DFT results

At the GGA-PBEsol level, a (112̄0)-oriented ordered AlP₀.₅As₀.₅ surface (R3m, no. 160) (9.9 Å slab) shows a VBM depth below vacuum of 5.49 eV.
According to GGA-PBE, LaY₃O₆ (P3m1, no. 156) (remark: doubtful: it includes the strain energy of another functional's geometry) has a ΔHf of -3.53 eV/atom.
At the GGA-PBEsol level, SrPbHfTiO₆ (Pmm2, no. 25) shows a mean interatomic distance between strontium and its 8 nearest neighbouring atoms of 2.736 Å.
According to GGA-PBE, a neutral yttrium vacancy defect (Vac(Y)) in YLuO₃ (R32, no. 155) (30 atoms per supercell, pure elements as reference) has a defect formation enthalpy ΔHf of 12.69 eV.
According to rev-vdW-DF2, Zn₃GeO₄ (R3m, no. 160) has a cell parameter a of 3.330 Å and a cell parameter along the c axis of 31.12 Å.
At the HSE06@PBE level, a (010)-oriented ordered Hf₀.₅Zr₀.₅O₂ surface (P2₁/c, no. 14) (4.8 Å slab) shows a calculated smallest direct gap of 6.079 eV.
At the SevenNet-0 (machine-learned potential) level, a (010)-oriented VPtNi surface (Imm2, no. 44) (9.1 Å slab) shows a surface energy of 2.14 J/m2.
At the GGA-PBEsol level, a 2D sheet of ordered InSe₀.₇₅S₀.₂₅ shows a cell parameter a of 3.948 Å, a b of 6.830 Å and a thickness t measured between outermost atomic centres of 5.384 Å.
At the LDA level, a (010)-oriented YScN₂ surface (C2/m, no. 12) (6.6 Å slab) (remark: doubtful: it includes the strain energy of another functional's geometry) shows a surface energy of 2.53 J/m2.
According to LDA, a neutral copper vacancy defect (Vac(Cu)) in Be₃Cu (C2/m, no. 12) (supercell of 24 atoms, under copper-rich conditions) has a defect formation enthalpy ΔHf of 1.52 eV.
According to GGA-PBE, a (110)-oriented rock salt zirconium nitride surface (11.4 Å slab) has a surface energy of 2.57 J/m2.
At the r²SCAN level, a (112̄0)-oriented In₂AlAsSb₂ surface (P3m1, no. 156) (6.7 Å slab) shows an electron affinity χ of 4.49 eV.
According to r²SCAN, a (010)-oriented ordered PbS₀.₆Se₀.₄ surface (Immm, no. 71) (6.1 Å slab) has a VBM depth below vacuum of 4.58 eV.
According to GGA-PBE, a neutral N interstitial in Nb (Im-3m) (32-atom cell) has an average DOS within approximately ±0.4 eV of the Fermi level of 1.175 states/eV per atom.
According to PET-OMat-S (machine-learned potential), a (100)-oriented LaNi₂P₂ surface (I4/mmm, no. 139) (8.0 Å slab) has a surface energy of 1.04 J/m2.
According to GGA-PBEsol, Sc₃AlInN₅ (P2/m, no. 10) has an orientationally averaged effective hole mass (harmonic average) of 0.453 m0 and an excess enthalpy over a mechanical mixture of R3̄m Sc₃In₂N₅ and R3̄m Sc₃Al₂N₅ of 41.24 meV per atom.
According to PW91, the (10-10) surface of hcp Ru (P63/mmc) (14.0 Å film) has a work function φ of 4.62 eV. When it is measured, the work function is 4.6 eV (single crystal, (10-10) face, recommended from several methods).
According to PBE+D3(BJ), arsenic triselenide (As₂Se₃) (C2/m, no. 12) has an orientationally averaged effective hole mass (harmonic average) of 0.242 m0.
At the r²SCAN level, a neutral Ir-on-Re antisite (site 1 of 2) in Re3Ir (I4/mmm) (32-atom cell) shows an average outward movement of the atoms coordinating the defect site of 0.005 Å and a largest displacement of a host atom of 0.019 Å.
At the PET-OMat-S (machine-learned potential) level, NiAuSn₆Bi₂ (C2, no. 5) shows a GH of 13.72 GPa, a Young's modulus (Voigt–Reuss–Hill average) of 37.68 GPa and a Hill-averaged Poisson ratio of 0.374.
At the GGA-PBEsol level, a (100)-oriented NaYBi surface (I4/mmm, no. 139) (4.8 Å slab) shows an avg. NN distance rNN of 3.080 Å, a film thickness measured between the outermost atomic centers of 2.515 Å and a minimum interatomic distance of 2.986 Å.
According to GGA-PBEsol, a (010)-oriented Na₆ZnSn₂ surface (C2/m, no. 12) (5.4 Å slab) has a surface energy of 0.32 J/m2.
At the GGA-PBEsol level, SiGe₄C₇ (Cm, no. 8) shows an average DOS within approximately ±0.4 eV of the Fermi level of 0.157 states/eV per atom.
At the PBEsol+D3(BJ) level, AlF3 (Cmcm) shows a calculated largest eigenvalue gap in the neighborhood of the Fermi level of 7.595 eV and a calculated energy separation between the highest filled and lowest empty states of 7.595 eV. Measurements on AlF3 (R-3c) find a band gap of 11.0 eV (approximate value).
At the PBE+D3(BJ) level, a 2D sheet of PtSTe (P3m1, no. 156) (2 monolayers) shows an avg. NN distance rNN of 2.530 Å, a thickness t measured between outermost atomic centres of 7.469 Å and a mean interlayer d-spacing of 4.826 Å.
At the r²SCAN level, a sulfur dopant on a boron site (S(B)) (4-fold site) in oP10-chromium tetraboride (with 6.25% sulfur) shows a cell parameter a of 4.792 Å, a b of 5.480 Å, a cell parameter along the c axis of 2.957 Å, an avg. dopant–NN distance (4 neighbors) of 2.017 Å and a change in cell volume per atom of 6.156 %.
At the GGA-PBE level, Sn₂Si₂Ge₃C (Cm, no. 8) shows a cell parameter a of 14.81 Å, a b of 3.882 Å, a cell parameter along the c axis of 6.950 Å, a calculated density of 4.917 g/cm³, an avg. NN distance rNN of 2.293 Å and a conventional unit cell angle β of 117.7 °.
According to GGA-PBEsol, the (11-20) surface of ZrSiC2 (P3m1) (6.6 Å film) has a calculated smallest direct gap of 0.252 eV.
According to rSCAN, tetragonal strontium zirconate (remark: doubtful: it includes the strain energy of another functional's geometry) has a ΔHf of -3.64 eV/atom. In experiments on SrZrO3 (Pnma), the formation enthalpy is -1767.3 kJ/mol (298 K).
According to LDA (VWN), the (001) surface of rock-salt ScN (Fm-3m) (18.1 Å film) has a calculated electronic band gap of 0.00 eV. Experimentally, bulk ScN (Fm-3m) has a band gap of 0.9 eV.
According to Stillinger-Weber (force field), ordered Zn₀.₅Hg₀.₅S (Cm, no. 8) has a GH of 22.13 GPa, a Young's modulus (Voigt–Reuss–Hill average) of 60.24 GPa, a Hill-averaged Poisson ratio of 0.361, a longitudinal wave speed cL in a polycrystal of 4.070 km s⁻¹, a speed of sound (shear waves, polycrystal) of 1.899 km s⁻¹ and a Debye temperature (elastic) of 226.1 K.
At the PET-OMat-S (machine-learned potential) level, PbS (P63mc) shows a volume per atom of 28.1 Å³ per atom. As measured, PbS (Fm-3m) has a volume of 26.15 Å³/atom (diffraction).